Computed values

With PET-MAD-S 1.6 (machine-learned potential), we obtain for Si₅Ge₃ (space group Cm, monoclinic) a maximum zone-centre phonon frequency ω_max of the modelled cell of 474.4 cm^-1 and a ΔE_mix vs. P63/mmc Si and P63/mmc Ge of 5.799 meV atom⁻¹.
Calculations on SrCrF₆ (space group R3̄, rhombohedral) with r²SCAN+rVV10 yield a mean atomic volume of 14.1 Å³/atom. Experiment gives SrCrF6 (R-3m) a volume of 12.52 Å³/atom (diffraction).
With PET-OMat-S (machine-learned potential), we obtain for Na₄SeS (space group P4/mmm, tetragonal) a formation energy referenced to the Fm3̄m phases of Na₂Se and Na₂S of 3.953 meV atom⁻¹.
With r2SCAN, we obtain for Ba₂Bi₃ (space group Immm, orthorhombic) a unit cell dimension a of 4.809 angstrom, a cell parameter along the b axis of 7.981 angstrom, a unit-cell edge length c of 10.25 angstrom, a ρ_calc of 7.607 g cm⁻³, a nearest-neighbor distance averaged over all atoms of 3.450 angstrom and a shortest Ba–neighbor distance in the first coordination shell of 3.685 angstrom. In experiments on it, a = 4.819, b = 7.989, c = 9.982 Å (293 K, diffraction, on the paper's own axes).
With PBEsol, we obtain for GeGa₂O₄ (space group Ama2, orthorhombic) (-2% biaxial strain in the (010) plane) a static dielectric constant κ of 11.4.
With rSCAN, we obtain for In₂Al₂P₃As (space group P4̄m2, tetragonal) (remark: doubtful: it includes the strain energy of another functional's geometry) an E_form of -0.55 eV per atom.
Calculations on LaPdP (space group P-6m2) with PET-OMAD-S (machine-learned potential) yield a mean atomic volume of 20.5 Å³/atom.
Calculations on Mg₂ZnAs₂ (space group P3m1, trigonal) with HSE12s yield a calculated energy band gap of 1.12 eV.
Calculations on LaScCu₂ (space group Fm3̄m, cubic) with LDA yield a D(E) averaged from about 0.2 eV below to about 0.2 eV above E_F of 1.008 states/eV per atom.
Calculations on In₃Al₄P₇ (space group R3m, rhombohedral) with r2SCAN yield a harmonic average of the effective mass of holes over crystal directions of 0.318 mₑ.
Calculations on NiTe2 (space group Pnnm) with PBEsol yield a D(E) averaged from about 0.2 eV below to about 0.2 eV above E_F of 0.603 states/eV per atom.
Calculations on VW (space group P4/nmm, tetragonal) with LDA yield a D(E) averaged from about 0.2 eV below to about 0.2 eV above E_F of 0.750 states/eV per atom and an average Fermi velocity of 5.722 10⁵ m/s.
With rVV10, we obtain for Mn₂AlPd₉ (space group P3̄m1, trigonal) a D(E) averaged from about 0.4 eV below to about 0.4 eV above E_F of 0.861 states/eV per atom, a spin polarization near the Fermi level of 3.12 % and a largest atomic spin magnetic moment of 3.764 μB.
With PET-OMAD-S (machine-learned potential), we obtain for Sc₃Ru₂Al (space group P4/mmm, tetragonal) a lowest zone-centre optic mode frequency (negative when imaginary) of 105.6 cm^-1.
With r2SCAN, we obtain for VPtSi (space group Pnma, orthorhombic) (remark: not the ground state) an E_form of -0.72 eV per atom.
Calculations on B1 CdSe (+2% biaxial strain in the (001) plane) with PET-OMat-S (machine-learned potential) (remark: without LO-TO splitting) yield a highest phonon wavenumber at q = 0 (without LO–TO splitting) of 104 cm^-1. Experimentally, unstrained CdSe (wurtzite, P63mc) has a zone-centre TO phonon of 20.5 meV (4 K).
Calculations on VCuAl₂ (space group P4/mmm, tetragonal) with r²SCAN-L yield an E_form of -0.28 eV per atom.
With PBEsol, we obtain for AsTe3 (space group P4/mmm) a compression modulus of 64 GPa.
With PBEsol, we obtain for HfNi₂Cu (space group I4/mmm, tetragonal) an E_form of -0.37 eV per atom.
With Stillinger-Weber (force field), we obtain for CdHgZnSe3 (space group Pmm2) (remark: without LO-TO splitting) a highest phonon wavenumber at q = 0 (without LO–TO splitting) of 310 cm^-1.
Calculations on W₂Mo₂Si₅Ge₃ (space group I4mm, tetragonal) with PET-OMat-S (machine-learned potential) yield a mean atomic volume of 14.3 Å³/atom.
Calculations on FeMn₃Al₄ (space group P4/mmm, tetragonal) with r2SCAN yield a ρ_calc of 5.243 g cm⁻³, a nearest-neighbor distance averaged over all atoms of 2.555 angstrom, a unit cell dimension a of 2.796 angstrom, a unit-cell edge length c of 13.31 angstrom and an average nearest-neighbor distance at the 8-coordinate Mn site of 2.643 angstrom.
With r2SCAN, we obtain for K₂Li₂SnTe₄ (space group Fmm2, orthorhombic) a lowest zone-centre optic mode frequency (negative when imaginary) of 50.86 cm^-1, an average high-frequency dielectric constant of 5.713 and a directionally averaged long-wavelength refractive index of 2.390.
Calculations on GdYIr₃Ga (space group R3m, rhombohedral) with r2SCAN yield a lowest zone-centre optic mode frequency (negative when imaginary) of 56.45 cm^-1.
Calculations on La₃GdY₄Bi₄ (space group C2/m, monoclinic) with r2SCAN yield a D(E) averaged from about 0.4 eV below to about 0.4 eV above E_F of 0.730 states/eV per atom, a spin polarization near the Fermi level of -2.34 %, a largest atomic spin magnetic moment of 7.674 μB and a formation energy referenced to the I4/mmm phases of LaYBi and GdYBi of 5.26 meV atom⁻¹.
With rev-vdW-DF2, we obtain for BaMgTe₂ (space group R3m, rhombohedral) (remark: doubtful: it includes the strain energy of another functional's geometry) an E_form of -1.26 eV per atom.
With PBEsol, we obtain for MgVGe (space group P4/nmm, tetragonal) (at 4 GPa) a calculated energy band gap of 0.00 eV.
With rev-vdW-DF2, we obtain for CaRh₃SnGe (space group P6̄m2, hexagonal) a mean atomic volume of 19.1 Å³/atom.
Calculations on KMgCuSe2 (space group P2/c) (at 4 GPa) with PBEsol (remark: doubtful: two programs disagree under PBEsol) yield a lowest zone-centre optic mode frequency (negative when imaginary) of -53.37 cm^-1.
Calculations on SrTaO₃ (space group P4/mbm, tetragonal) with LDA yield a compression modulus of 198 GPa.
With HLE16, we obtain for HfSnGe₂O₈ (space group P2/m, monoclinic) a harmonic average of the effective mass of holes over crystal directions of 1.976 mₑ.
With r2SCAN, we obtain for C40 VSi₂ (+1.2% uniaxial strain along [11-20]) (remark: without LO-TO splitting) a highest phonon wavenumber at q = 0 (without LO–TO splitting) of 429 cm^-1.